DFT results

vdW-DF-cx run on Pd3Bi2Te2 in P3m1 finished: mean atomic volume = 23.2 Å³ per atom
r2SCAN+rVV10 run on PbHg10TcTe4S8 in P1 finished: mean atomic volume = 28.1 Å³ per atom
r2SCAN meta-GGA run on Ni2VPb in Pmmn finished: mean atomic volume = 16.9 Å³ per atom
rev-vdW-DF2 run on CO2 in Pnma finished: mean atomic volume = 15.6 Å³ per atom [lab value: CO2 (Pa-3): volume = 14.82 Å³/atom (150 K, diffraction)]